DFT results

compound & space group & system & theory & remark & result & experiment \\
\hline
trigonal GeSb₂Te₄ & - & - & PBE & - & lattice constant a 4.325 Å; lattice constant c 39.41 Å; density 6.449 g/cm³; mean distance to the nearest neighbour 3.022 Å; shortest distance from Ge to its first shell of neighbours 2.988 Å; longest distance from Ge to its first shell of neighbours 2.988 Å & a = 4.25, c = 41 Å (selected-area electron diffraction), density = 6.467 g/cm³ (stable, layered, calculated from lattice parameters) \\
CrInO₃ & R3c & +1% biaxial strain in the (11-20) plane & PET-OMat-S (machine-learned potential) & - & energy relative to the unstrained cell 1.993 meV/atom; mean in-plane stress, positive in tension 2.648 GPa & - \\
PtNbSe₂Te₂ & P2/m & at 1 GPa & LDA & - & calculated band gap 0.00 eV & - \\
Sn₂CGe & P-4m2 & at 2 GPa & PBEsol & - & calculated band gap 0.00 eV & - \\
Mn₈Zr₃Si & P3m1 & -1.2% uniaxial strain along [0001] & PBEsol & - & net magnetic moment 0.03 μB per atom & - \\
WTaSe₄ & P-6m2 & +1.5% biaxial strain in the (0001) plane & rev-vdW-DF2 & - & density of states within about 0.2 eV of the Fermi level 0.438 states/eV per atom; energy relative to the unstrained cell 6.007 meV/atom; mean in-plane stress, positive in tension 3.027 GPa & - \\
Co₄GeSi₃ & R3 & at 1.5 GPa & PBE & - & change in volume -0.726 % & - \\
VScAs₂Br₂ & Pm & +1% uniaxial strain along [010] & GW (G0W0 from PBE) & - & calculated band gap 1.04 eV & - \\
ThCN & C2/m & - & r²SCAN & - & shortest distance from C to its first shell of neighbours 1.252 Å; longest distance from C to its first shell of neighbours 1.252 Å & - \\
Sc₂CN & P4/mmm & - & LDA & - & density of states within about 0.2 eV of the Fermi level 0.415 states/eV per atom; mean Fermi velocity 5.512 10⁵ m/s & - \\
MgZnO2 & C2/m & +1% uniaxial strain along [010] & MACE-MPA-0 (machine-learned potential) & - & volume 10.0 Å³ per atom & - \\
La4AgAlSn2 & C2/m & - & revPBE & - & volume 29.4 Å³ per atom & - \\
Zr₃SiO₈ & P2/m & - & r²SCAN & - & calculated band gap 3.19 eV & - \\
orthorhombic CsPbBr3 & Pnma & - & PBE & - & volume 40.3 Å³ per atom & volume = 39.83 Å³/atom (diffraction) \\
PtHfS₂Se₂ & P2/m & - & PBE+D3(BJ) & - & hole mass (harmonic mean over directions) 0.496 m_e & - \\
B4AlNP4 & R3m & - & BLYP & doubtful: it includes the strain energy of another functional's geometry & formation energy -0.62 eV per atom & - \\
ZnMg₂O₃ & I4/mmm & - & PW91 & - & calculated smallest direct gap 3.436 eV & - \\
GaS & R3m & +3.6% uniaxial strain along [0001] & PBE+D3(BJ) & - & volume 22.1 Å³ per atom & unstrained GaS (P63/mmc): volume = 21.57 Å³/atom (diffraction) \\
Zn₂PdPt & Pmmm & -1% biaxial strain in the (001) plane & PBEsol & - & longest distance from Pt to its first shell of neighbours 2.874 Å; strain normal to the (001) plane 0.933 % & - \\
H₂CdSnO₄ & Pm & - & HSE06@PBE & - & calculated band gap 2.76 eV & - \\
Ga₄Cl₇ & R-3m & at 4 GPa & TPSS & - & hole mass (harmonic mean over directions) 1.994 m_e & - \\
Nb₃Sb & Pm-3n & - & r²SCAN & - & volume 18.4 Å³ per atom & volume = 18.19 Å³/atom (diffraction) \\
PbSe & Cmcm & - & LDA & - & lowest optical phonon at the zone centre (negative if imaginary) 34.08 cm⁻¹ & - \\
PdPtFe₃ & P4mm & - & MACE-MPA-0 (machine-learned potential) & - & lowest optical phonon at the zone centre (negative if imaginary) 51.34 cm⁻¹ & - \\